Formula & Symmetry & Case & Functional & Volume [Å³/atom] & experimental value \\
\hline
ordered BeI1.25Br0.75 & P1, #1 & - & r2SCAN+D3(BJ) & 32 & - \\
chromite (Cr2FeO4) & - & uniaxial [110] strain of +2% & PET-OMat-S (machine-learned potential) & 11 & unstrained Cr2FeO4 (Fd-3m): volume = 10.50 Å³/atom (diffraction) \\
zinc blende NbN & - & - & PBE & 14 & NbN (Fm-3m): volume = 10.50 Å³/atom (diffraction) \\
CuAl & Fd-3m, #227 & - & PET-MAD-S 1.6 (machine-learned potential) & 13 & CuAl (C2/m): volume = 14.03 Å³/atom (diffraction) \\